{"compound": "HI2K3", "space_group": "P4/mmm, tetragonal", "system": "keeping the Rb3HI2 lattice", "method": "HSE06@PBE", "computed lowest direct band-gap energy E_dir [eV]": 4.394}
{"compound": "C3Ge2HfSi4", "space_group": "R3m, rhombohedral", "method": "r2SCAN+rVV10", "density of states within about 0.2 eV of the Fermi energy [states/eV per atom]": 0.283}
{"compound": "CrMo3N4", "space_group": "C2/m, monoclinic", "method": "DFT (PBEsol)", "magnetic moment [μB per atom]": 0.00}
{"compound": "LaYAl2O6", "space_group": "R32", "system": "+3.6% uniaxial strain along [11-20]", "method": "DFT (r2SCAN)", "cell parameter a [angstrom]": 5.327, "c [angstrom]": 12.86, "mass per unit volume [g cm⁻³]": 5.824, "⟨d_NN⟩ [angstrom]": 1.989, "average strain perpendicular to the loading direction [%]": -0.708}
{"compound": "GaInPSb", "space_group": "P3m1, trigonal", "system": "(0001) in-plane biaxial strain of +1.2%", "method": "DFT (LDA)", "wavenumber of the lowest-lying optical phonon at the Brillouin zone centre (negative if imaginary) [cm⁻¹]": 43.63}
{"compound": "C3Ge4Sn", "space_group": "P3m1, trigonal", "system": "(0001) in-plane biaxial strain of +0.5%", "method": "GFN1-xTB (tight binding)", "volume per atom [Å³ per atom]": 16.1}
{"compound": "ordered Cd0.5Zn0.5Se", "space_group": "R3m, rhombohedral", "method": "AM05", "computed electronic band gap [eV]": 0.68, "measured": "Cd0.5Zn0.5Se (alloy, F-43m): band gap 2.1 eV (experimental value quoted from Adachi's 2009 compilation)"}
{"compound": "Rh3Te8", "space_group": "R-3, rhombohedral", "system": "ε_[1-100] = -2.25%, uniaxial", "method": "DFT (PBEsol)", "volume per atom [Å³ per atom]": 23.6}
{"compound": "rutile O2Sn", "space_group": "P4_2/mnm, tetragonal", "method": "PBE+D3", "volume per atom [Å³ per atom]": 12.5, "measured": "volume 11.91 Å³/atom (diffraction)"}
{"compound": "AlCo3SiY", "space_group": "P6/mmm, hexagonal", "method": "MACE-MPA-0 (machine-learned potential)", "formation enthalpy [eV/atom]": -0.56}
{"compound": "SSeZr", "system": "2D slab", "method": "PET-MAD-S 1.6 (machine-learned potential)", "wavenumber of the lowest-lying optical phonon at the Brillouin zone centre (negative if imaginary) [cm⁻¹]": 56.53}
{"compound": "S4Se4Sn2WZr", "space_group": "C2/m, monoclinic", "system": "(100) in-plane biaxial strain of +0.75%", "method": "MS2", "remark": "doubtful: the average over energy may be far from the value at the Fermi level itself, and can even change the other way", "density of states within about 0.4 eV of the Fermi energy [states/eV per atom]": 0.423}